Computed values

A (10-1)-oriented surface of CsF6OW (space group Cm) was studied in r²SCAN+rVV10, where its surface energy equals 0.24 J/m2.
Within r2SCAN, Os7PtRe2 (space group P-6m2) is found to have a density of 22.15 g/cm³, an energy above competing phases of 44 meV/atom, a cohesive energy of 7.80 eV/atom and a states at Fermi level of 0.68 per eV per atom.
P4TiW3 (space group P-6m2) was studied in r2SCAN, where its shear modulus equals 144 GPa and its Young's modulus equals 356 GPa.
Within r2SCAN, CsSb2Se4 (space group C2/m) is found to have a magnetic moment of 0.00 μB/atom.
CaLuO6PbTa (space group P2_1) was studied in r2SCAN, where its magnetic moment equals 0.00 μB/atom.
Within r2SCAN, Al3NZr5 (space group P6_3/mcm) is found to have a volume of 18.4 Å³/atom.
Within r²SCAN+rVV10, a (100)-oriented surface of O6SnTe2 (space group P2_1/c) is found to have a surface energy of 1.03 J/m2.
Within r²SCAN+U, Rb3MoO4 (space group P21/c) is found to have a density of 4.14 g/cm³ and an energy above competing phases of -10 meV/atom.
GdAlO3 perovskite (space group Pnma) (temperature: 300) was studied in Boltzmann equation in r²SCAN, where its mean width of the phonons, as a share of their frequency, at 300 K by the Boltzmann equation in r2SCAN equals 1.77 % and its share of the lattice thermal conductivity that is tunnelling between modes at 300 K by the Boltzmann equation in r2SCAN equals 6.39 %.
Ag3Cd3GaTe6 (space group R3) was studied in r²SCAN+rVV10, where its formation energy equals -0.28 eV/atom.
Within r²SCAN+rVV10, In2Sb2Te5 (space group P-3m1) is found to have a volume of 34.4 Å³/atom.
Within rev-vdW-DF2, SrB2O3F2 (space group P31m) is found to have a formation energy of -3.09 eV/atom.
Within r²SCAN with the gap of HSE06, with independent particles, ordered Mg2.25Zn0.75N2 (space group P4/mmm) is found to have a film's extinction coefficient k at 193 nm of 1.19 and a film's refractive index n at 193 nm of 2.06.
ordered Rb2Te1.5S1.5 (space group P1) was studied in r²SCAN+rVV10, where its change of the mean refractive index with pressure equals 114.44 10⁻³ per GPa, its largest stress-optic coefficient equals 120.5 per TPa, its largest acousto-optic figure of merit for longitudinal sound equals 903.42 10⁻¹⁵ s³/kg and its largest Brillouin figure n⁷p²/ρv equals 10064.9 10⁻⁹ m² s/kg.
ringwoodite (dimagnesium silicate) was studied in Boltzmann equation in r²SCAN, where its share of the lattice thermal conductivity that is tunnelling between modes at 300 K by the Boltzmann equation in r2SCAN equals 1.95 %, its ratio of the best direction's lattice thermal conductivity to the worst's at 300 K by the Boltzmann equation in r2SCAN equals 1.00, its lattice thermal conductivity in its worst direction at 300 K by the Boltzmann equation in r2SCAN equals 33.37 W/(m K), its mean width of the phonons, as a share of their frequency, at 300 K by the Boltzmann equation in r2SCAN equals 0.79 % and its mean lattice thermal conductivity in r2SCAN at 300 K equals 33.37 W/(m K). When Mg2SiO4 (forsterite, Pnma) is measured, the thermal conductivity is 3 W/(m K) (ceramic, approximate typical value).
Ge2N8Ti5 (space group Cmmm) was studied in r²SCAN, for the best-conducting or the mean polarisation (remark: above a zero of ε1 at 1.99 eV that is too damped to count), where its energy of the lowest plasmon for the best-conducting or the mean polarisation equals 13.35 eV.
PbYBiZrO6 (space group Pc) was studied in r²SCAN+rVV10, where its volume equals 14.9 Å³/atom.
Within a Pourbaix diagram (r²SCAN, with tabulated energies of ions and oxides), Na2BaCd4 (space group I4/mmm) (pH: 7) is found to have a driving force to decompose in water at pH 7 and 0 V of 1.48 eV per atom, a share of its atoms other than O and H that dissolve or leave as gas at pH 7 and 0 V of 100 % and a volume of the solids with oxygen that it turns into at pH 7 and 0 V, over its own of 0.0.
Within HSE06, ZnPt2O5 (space group Cc) is found to have a calculated least direct gap of 2.27 eV, a density of 10.26 g/cm³ and an energy above competing phases of 63 meV/atom.
Within r2SCAN, Al7Ti (space group P4/mmm) is found to have a volume of 15.8 Å³/atom.
SnP2O7 (space group P212121) was studied in a calculation of effective masses (r²SCAN on HSE06's structure, without spin-orbit coupling), where its holes' distance to the next band at their edge equals 0.04 eV.
Tl4MgNb2O8 (space group P-31m) was studied in HSE06, where its volume equals 21.3 Å³/atom.
Al3BC (space group P6_3cm) was studied in time-dependent r²SCAN, where its main peak of electron energy loss by TDDFT equals 18.6 eV.
LiPtH (space group P-6m2) was studied in r²SCAN+rVV10, where its density equals 10.23 g/cm³, its energy above competing phases equals 210 meV/atom, its cohesive energy equals 3.65 eV/atom and its states at Fermi level equals 0.16 per eV per atom.
Within r²SCAN's bands fitted to HSE06's (with spin-orbit coupling), GaNaSb4 (space group Pnma) (temperature: 600, bands: hse06, carriers: electrons, doping: 19) is found to have a band gap of the bands used, in HSE06 with spin-orbit coupling of 0.49 eV.
Within harmonic phonons in HSE06 (as a correction to r²SCAN's), alpha-quartz germanium(IV) oxide (space group P3_121) is found to have a root-mean-square displacement of Ge along one axis at 298 K by HSE06 of 0.09 Å and a mean frequency of Ge's vibrations by HSE06 of 305 cm⁻¹.
Within r2SCAN, a (001)-oriented surface of CoFe2Ni3Pt3 (space group C2) is found to have a surface energy of 1.88 J/m2.
ZnGa2GeN4 (space group I-42m) (temperature: 300) was studied in r2SCAN, where its lattice thermal conductivity along c at 300 K by the Boltzmann equation in r2SCAN equals 91.82 W/(m K).
Sc2ZrN3 (space group Immm) was studied in r2SCAN, where its bulk modulus equals 231 GPa.
Within r2SCAN, AgPa3N4Se2 (space group R3m) is found to have a density of 9.32 g/cm³, an energy above competing phases of 15 meV/atom and a cohesive energy of 6.33 eV/atom.
A (10-17)-oriented surface of CMo2Tc (space group R-3m) was studied in r2SCAN, where its work function equals 4.19 eV.
Within r²SCAN, harmonic, AlCZr2 MAX phase (element: Al) is found to have a lowest optical phonon at Γ (negative if imaginary) by r2SCAN of 69 cm⁻¹, a highest phonon at Γ without the LO shift by r2SCAN of 566 cm⁻¹, a lowest phonon among the waves that double the cell (negative if imaginary) by r2SCAN of 46 cm⁻¹, a most imaginary phonon (negative, or 0 if there is none) by r2SCAN of 0 cm⁻¹, a top of the phonon spectrum by r2SCAN of 596 cm⁻¹ and a mean phonon frequency by r2SCAN of 282 cm⁻¹.